DFT (r2SCAN) run on GaGeO3 [No. 162] finished: r2SCAN phonon thermal conductivity in the a direction at 300 K from Boltzmann transport theory = 43.47 W/m·K, r2SCAN lattice thermal conductivity κ_L in the b direction at 300 K from the phonon Boltzmann equation = 43.47 W/m·K, κ_L along c at 300 K (r2SCAN-BTE) = 21.65 W/m·K, cutoff MFP giving half of the total lattice thermal conductivity at 300 K by the BTE with the r2SCAN meta-GGA = 261.6 nm, isotopically pure average lattice thermal conductivity at 300 K (r2SCAN, BTE) = 37.06 W/m·K, τ_4ph⁻¹/τ_tot⁻¹ for heat-carrying modes (r2SCAN-BTE, T = 300 K) = 3.0 %
DFT (r2SCAN) run on Rb2PdO2 [No. 71] finished: r2SCAN phonon thermal conductivity in the a direction at 300 K from Boltzmann transport theory = 11.76 W/m·K, r2SCAN lattice thermal conductivity κ_L in the b direction at 300 K from the phonon Boltzmann equation = 2.24 W/m·K, κ_L along c at 300 K (r2SCAN-BTE) = 1.17 W/m·K, cutoff MFP giving half of the total lattice thermal conductivity at 300 K by the BTE with the r2SCAN meta-GGA = 7.8 nm, isotopically pure average lattice thermal conductivity at 300 K (r2SCAN, BTE) = 5.12 W/m·K, τ_4ph⁻¹/τ_tot⁻¹ for heat-carrying modes (r2SCAN-BTE, T = 300 K) = 17.0 %
DFT (r2SCAN) run on Sr3Ga2O6 [I4/mmm] finished: r2SCAN phonon thermal conductivity in the a direction at 300 K from Boltzmann transport theory = 6.21 W/m·K, r2SCAN lattice thermal conductivity κ_L in the b direction at 300 K from the phonon Boltzmann equation = 6.21 W/m·K, κ_L along c at 300 K (r2SCAN-BTE) = 4.54 W/m·K, cutoff MFP giving half of the total lattice thermal conductivity at 300 K by the BTE with the r2SCAN meta-GGA = 17.0 nm, isotopically pure average lattice thermal conductivity at 300 K (r2SCAN, BTE) = 5.67 W/m·K, τ_4ph⁻¹/τ_tot⁻¹ for heat-carrying modes (r2SCAN-BTE, T = 300 K) = 7.1 %
DFT (r2SCAN) run on SrLaMgTaO6 [No. 7] finished: r2SCAN phonon thermal conductivity in the a direction at 300 K from Boltzmann transport theory = 3.70 W/m·K, r2SCAN lattice thermal conductivity κ_L in the b direction at 300 K from the phonon Boltzmann equation = 3.15 W/m·K, κ_L along c at 300 K (r2SCAN-BTE) = 3.58 W/m·K, cutoff MFP giving half of the total lattice thermal conductivity at 300 K by the BTE with the r2SCAN meta-GGA = 67.2 nm, isotopically pure average lattice thermal conductivity at 300 K (r2SCAN, BTE) = 3.51 W/m·K, τ_4ph⁻¹/τ_tot⁻¹ for heat-carrying modes (r2SCAN-BTE, T = 300 K) = 5.8 %
DFT (r2SCAN) run on Mg2VN3 [No. 36] finished: r2SCAN phonon thermal conductivity in the a direction at 300 K from Boltzmann transport theory = 30.34 W/m·K, r2SCAN lattice thermal conductivity κ_L in the b direction at 300 K from the phonon Boltzmann equation = 36.47 W/m·K, κ_L along c at 300 K (r2SCAN-BTE) = 37.64 W/m·K, cutoff MFP giving half of the total lattice thermal conductivity at 300 K by the BTE with the r2SCAN meta-GGA = 88.3 nm, isotopically pure average lattice thermal conductivity at 300 K (r2SCAN, BTE) = 35.84 W/m·K, τ_4ph⁻¹/τ_tot⁻¹ for heat-carrying modes (r2SCAN-BTE, T = 300 K) = 2.9 %
r2SCAN+rVV10 run on 4H-SnS2 finished: r2SCAN phonon thermal conductivity in the a direction at 300 K from Boltzmann transport theory = 16.00 W/m·K, r2SCAN lattice thermal conductivity κ_L in the b direction at 300 K from the phonon Boltzmann equation = 16.00 W/m·K, κ_L along c at 300 K (r2SCAN-BTE) = 1.87 W/m·K, cutoff MFP giving half of the total lattice thermal conductivity at 300 K by the BTE with the r2SCAN meta-GGA = 63.6 nm, isotopically pure average lattice thermal conductivity at 300 K (r2SCAN, BTE) = 11.51 W/m·K, τ_4ph⁻¹/τ_tot⁻¹ for heat-carrying modes (r2SCAN-BTE, T = 300 K) = 4.3 %; vs experiment: SnS2 (P-3m1): thermal conductivity = 3.45 W/(m K) (nanostructure, 16 nm, in the basal plane, 295 K, microfabricated thermoelectric measurement platform)
DFT (r2SCAN) run on YCrTeO6 [No. 163] (remark: without scattering by spins) finished: r2SCAN phonon thermal conductivity in the a direction at 300 K from Boltzmann transport theory = 13.92 W/m·K, r2SCAN lattice thermal conductivity κ_L in the b direction at 300 K from the phonon Boltzmann equation = 13.92 W/m·K, κ_L along c at 300 K (r2SCAN-BTE) = 9.51 W/m·K, isotopically pure average lattice thermal conductivity at 300 K (r2SCAN, BTE) = 12.57 W/m·K, r2SCAN Boltzmann-transport lattice thermal conductivity κ_l along the best-conducting direction at 300 K = 13.92 W/m·K
r2SCAN+rVV10 run on NdScTe3 [No. 62] (remark: without scattering by electrons) finished: r2SCAN phonon thermal conductivity in the a direction at 300 K from Boltzmann transport theory = 0.82 W/m·K, r2SCAN lattice thermal conductivity κ_L in the b direction at 300 K from the phonon Boltzmann equation = 1.14 W/m·K, κ_L along c at 300 K (r2SCAN-BTE) = 0.89 W/m·K, isotopically pure average lattice thermal conductivity at 300 K (r2SCAN, BTE) = 0.96 W/m·K, r2SCAN Boltzmann-transport lattice thermal conductivity κ_l along the best-conducting direction at 300 K = 1.14 W/m·K
DFT (r2SCAN) run on chalcopyrite ZnSnP2 [I-42d] finished: r2SCAN phonon thermal conductivity in the a direction at 300 K from Boltzmann transport theory = 37.97 W/m·K, r2SCAN lattice thermal conductivity κ_L in the b direction at 300 K from the phonon Boltzmann equation = 37.97 W/m·K, κ_L along c at 300 K (r2SCAN-BTE) = 38.88 W/m·K, cutoff MFP giving half of the total lattice thermal conductivity at 300 K by the BTE with the r2SCAN meta-GGA = 411.2 nm, isotopically pure average lattice thermal conductivity at 300 K (r2SCAN, BTE) = 43.74 W/m·K, τ_4ph⁻¹/τ_tot⁻¹ for heat-carrying modes (r2SCAN-BTE, T = 300 K) = 14.2 %; vs experiment: thermal conductivity = 4.2 W/(m K) (polycrystal, 300 K, flash thermal diffusivity)
DFT (r2SCAN) run on KCuZrTe3 [No. 11] finished: r2SCAN phonon thermal conductivity in the a direction at 300 K from Boltzmann transport theory = 0.38 W/m·K, r2SCAN lattice thermal conductivity κ_L in the b direction at 300 K from the phonon Boltzmann equation = 1.32 W/m·K, κ_L along c at 300 K (r2SCAN-BTE) = 0.55 W/m·K, cutoff MFP giving half of the total lattice thermal conductivity at 300 K by the BTE with the r2SCAN meta-GGA = 6.9 nm, isotopically pure average lattice thermal conductivity at 300 K (r2SCAN, BTE) = 0.79 W/m·K, τ_4ph⁻¹/τ_tot⁻¹ for heat-carrying modes (r2SCAN-BTE, T = 300 K) = 26.9 %
DFT (r2SCAN) run on CaSiTeO6 [P312] finished: r2SCAN phonon thermal conductivity in the a direction at 300 K from Boltzmann transport theory = 17.38 W/m·K, r2SCAN lattice thermal conductivity κ_L in the b direction at 300 K from the phonon Boltzmann equation = 17.38 W/m·K, κ_L along c at 300 K (r2SCAN-BTE) = 6.17 W/m·K, cutoff MFP giving half of the total lattice thermal conductivity at 300 K by the BTE with the r2SCAN meta-GGA = 46.6 nm, isotopically pure average lattice thermal conductivity at 300 K (r2SCAN, BTE) = 13.96 W/m·K, τ_4ph⁻¹/τ_tot⁻¹ for heat-carrying modes (r2SCAN-BTE, T = 300 K) = 3.1 %
DFT (r2SCAN) run on ordered CaTe0.25S0.75 [No. 221] finished: r2SCAN phonon thermal conductivity in the a direction at 300 K from Boltzmann transport theory = 5.61 W/m·K, r2SCAN lattice thermal conductivity κ_L in the b direction at 300 K from the phonon Boltzmann equation = 5.61 W/m·K, κ_L along c at 300 K (r2SCAN-BTE) = 5.61 W/m·K, cutoff MFP giving half of the total lattice thermal conductivity at 300 K by the BTE with the r2SCAN meta-GGA = 26.4 nm, isotopically pure average lattice thermal conductivity at 300 K (r2SCAN, BTE) = 5.73 W/m·K, τ_4ph⁻¹/τ_tot⁻¹ for heat-carrying modes (r2SCAN-BTE, T = 300 K) = 14.3 %
DFT (r2SCAN) run on Sr2YTaO6 [No. 14] finished: r2SCAN phonon thermal conductivity in the a direction at 300 K from Boltzmann transport theory = 3.02 W/m·K, r2SCAN lattice thermal conductivity κ_L in the b direction at 300 K from the phonon Boltzmann equation = 3.00 W/m·K, κ_L along c at 300 K (r2SCAN-BTE) = 3.18 W/m·K, cutoff MFP giving half of the total lattice thermal conductivity at 300 K by the BTE with the r2SCAN meta-GGA = 25.0 nm, isotopically pure average lattice thermal conductivity at 300 K (r2SCAN, BTE) = 3.11 W/m·K, τ_4ph⁻¹/τ_tot⁻¹ for heat-carrying modes (r2SCAN-BTE, T = 300 K) = 11.2 %
r2SCAN+rVV10 run on MgHgTeSe [No. 160] finished: r2SCAN phonon thermal conductivity in the a direction at 300 K from Boltzmann transport theory = 1.93 W/m·K, r2SCAN lattice thermal conductivity κ_L in the b direction at 300 K from the phonon Boltzmann equation = 1.93 W/m·K, κ_L along c at 300 K (r2SCAN-BTE) = 0.91 W/m·K, cutoff MFP giving half of the total lattice thermal conductivity at 300 K by the BTE with the r2SCAN meta-GGA = 10.9 nm, isotopically pure average lattice thermal conductivity at 300 K (r2SCAN, BTE) = 1.62 W/m·K, τ_4ph⁻¹/τ_tot⁻¹ for heat-carrying modes (r2SCAN-BTE, T = 300 K) = 36.0 %
r2SCAN+rVV10 run on BaCdAsF [No. 129] finished: r2SCAN phonon thermal conductivity in the a direction at 300 K from Boltzmann transport theory = 4.10 W/m·K, r2SCAN lattice thermal conductivity κ_L in the b direction at 300 K from the phonon Boltzmann equation = 4.10 W/m·K, κ_L along c at 300 K (r2SCAN-BTE) = 2.56 W/m·K, cutoff MFP giving half of the total lattice thermal conductivity at 300 K by the BTE with the r2SCAN meta-GGA = 34.8 nm, isotopically pure average lattice thermal conductivity at 300 K (r2SCAN, BTE) = 3.60 W/m·K, τ_4ph⁻¹/τ_tot⁻¹ for heat-carrying modes (r2SCAN-BTE, T = 300 K) = 7.1 %
DFT (r2SCAN) run on MgAl2GeN4 [No. 121] finished: r2SCAN phonon thermal conductivity in the a direction at 300 K from Boltzmann transport theory = 93.66 W/m·K, r2SCAN lattice thermal conductivity κ_L in the b direction at 300 K from the phonon Boltzmann equation = 93.66 W/m·K, κ_L along c at 300 K (r2SCAN-BTE) = 90.03 W/m·K, cutoff MFP giving half of the total lattice thermal conductivity at 300 K by the BTE with the r2SCAN meta-GGA = 193.0 nm, isotopically pure average lattice thermal conductivity at 300 K (r2SCAN, BTE) = 104.75 W/m·K, τ_4ph⁻¹/τ_tot⁻¹ for heat-carrying modes (r2SCAN-BTE, T = 300 K) = 1.4 %
DFT (r2SCAN) run on CaAsP2 [No. 2] (remark: without scattering by electrons) finished: r2SCAN phonon thermal conductivity in the a direction at 300 K from Boltzmann transport theory = 5.01 W/m·K, r2SCAN lattice thermal conductivity κ_L in the b direction at 300 K from the phonon Boltzmann equation = 3.09 W/m·K, κ_L along c at 300 K (r2SCAN-BTE) = 4.60 W/m·K, isotopically pure average lattice thermal conductivity at 300 K (r2SCAN, BTE) = 4.16 W/m·K, r2SCAN Boltzmann-transport lattice thermal conductivity κ_l along the best-conducting direction at 300 K = 5.14 W/m·K
DFT (r2SCAN) run on Cu2WO4 [No. 2] finished: r2SCAN phonon thermal conductivity in the a direction at 300 K from Boltzmann transport theory = 1.59 W/m·K, r2SCAN lattice thermal conductivity κ_L in the b direction at 300 K from the phonon Boltzmann equation = 0.92 W/m·K, κ_L along c at 300 K (r2SCAN-BTE) = 1.22 W/m·K, cutoff MFP giving half of the total lattice thermal conductivity at 300 K by the BTE with the r2SCAN meta-GGA = 8.8 nm, isotopically pure average lattice thermal conductivity at 300 K (r2SCAN, BTE) = 1.21 W/m·K, τ_4ph⁻¹/τ_tot⁻¹ for heat-carrying modes (r2SCAN-BTE, T = 300 K) = 17.4 %
DFT (r2SCAN) run on SrAs2O6 [No. 193] finished: r2SCAN phonon thermal conductivity in the a direction at 300 K from Boltzmann transport theory = 18.81 W/m·K, r2SCAN lattice thermal conductivity κ_L in the b direction at 300 K from the phonon Boltzmann equation = 18.81 W/m·K, κ_L along c at 300 K (r2SCAN-BTE) = 8.10 W/m·K, cutoff MFP giving half of the total lattice thermal conductivity at 300 K by the BTE with the r2SCAN meta-GGA = 40.8 nm, isotopically pure average lattice thermal conductivity at 300 K (r2SCAN, BTE) = 15.29 W/m·K, τ_4ph⁻¹/τ_tot⁻¹ for heat-carrying modes (r2SCAN-BTE, T = 300 K) = 2.9 %
DFT (r2SCAN) run on Ag2CdGeTe2S2 [No. 5] finished: r2SCAN phonon thermal conductivity in the a direction at 300 K from Boltzmann transport theory = 0.47 W/m·K, r2SCAN lattice thermal conductivity κ_L in the b direction at 300 K from the phonon Boltzmann equation = 0.49 W/m·K, κ_L along c at 300 K (r2SCAN-BTE) = 0.52 W/m·K, cutoff MFP giving half of the total lattice thermal conductivity at 300 K by the BTE with the r2SCAN meta-GGA = 17.3 nm, isotopically pure average lattice thermal conductivity at 300 K (r2SCAN, BTE) = 0.50 W/m·K, τ_4ph⁻¹/τ_tot⁻¹ for heat-carrying modes (r2SCAN-BTE, T = 300 K) = 28.7 %
DFT (r2SCAN) run on Ca2SnO4 [No. 55] finished: r2SCAN phonon thermal conductivity in the a direction at 300 K from Boltzmann transport theory = 8.71 W/m·K, r2SCAN lattice thermal conductivity κ_L in the b direction at 300 K from the phonon Boltzmann equation = 8.79 W/m·K, κ_L along c at 300 K (r2SCAN-BTE) = 16.93 W/m·K, cutoff MFP giving half of the total lattice thermal conductivity at 300 K by the BTE with the r2SCAN meta-GGA = 34.2 nm, isotopically pure average lattice thermal conductivity at 300 K (r2SCAN, BTE) = 11.66 W/m·K, τ_4ph⁻¹/τ_tot⁻¹ for heat-carrying modes (r2SCAN-BTE, T = 300 K) = 5.4 %
DFT (r2SCAN) run on SrCa3Sn4O12 [Pm] finished: r2SCAN phonon thermal conductivity in the a direction at 300 K from Boltzmann transport theory = 5.18 W/m·K, r2SCAN lattice thermal conductivity κ_L in the b direction at 300 K from the phonon Boltzmann equation = 5.14 W/m·K, κ_L along c at 300 K (r2SCAN-BTE) = 5.01 W/m·K, cutoff MFP giving half of the total lattice thermal conductivity at 300 K by the BTE with the r2SCAN meta-GGA = 40.8 nm, isotopically pure average lattice thermal conductivity at 300 K (r2SCAN, BTE) = 5.13 W/m·K, τ_4ph⁻¹/τ_tot⁻¹ for heat-carrying modes (r2SCAN-BTE, T = 300 K) = 12.2 %
r2SCAN+rVV10 run on Cd2SnSiAs4 [No. 82] finished: r2SCAN phonon thermal conductivity in the a direction at 300 K from Boltzmann transport theory = 6.15 W/m·K, r2SCAN lattice thermal conductivity κ_L in the b direction at 300 K from the phonon Boltzmann equation = 6.15 W/m·K, κ_L along c at 300 K (r2SCAN-BTE) = 5.59 W/m·K, cutoff MFP giving half of the total lattice thermal conductivity at 300 K by the BTE with the r2SCAN meta-GGA = 215.4 nm, isotopically pure average lattice thermal conductivity at 300 K (r2SCAN, BTE) = 6.04 W/m·K, τ_4ph⁻¹/τ_tot⁻¹ for heat-carrying modes (r2SCAN-BTE, T = 300 K) = 15.5 %
r2SCAN+rVV10 run on InSnS3 [No. 162] finished: r2SCAN phonon thermal conductivity in the a direction at 300 K from Boltzmann transport theory = 5.68 W/m·K, r2SCAN lattice thermal conductivity κ_L in the b direction at 300 K from the phonon Boltzmann equation = 5.68 W/m·K, κ_L along c at 300 K (r2SCAN-BTE) = 1.17 W/m·K, cutoff MFP giving half of the total lattice thermal conductivity at 300 K by the BTE with the r2SCAN meta-GGA = 61.1 nm, isotopically pure average lattice thermal conductivity at 300 K (r2SCAN, BTE) = 4.21 W/m·K, τ_4ph⁻¹/τ_tot⁻¹ for heat-carrying modes (r2SCAN-BTE, T = 300 K) = 7.9 %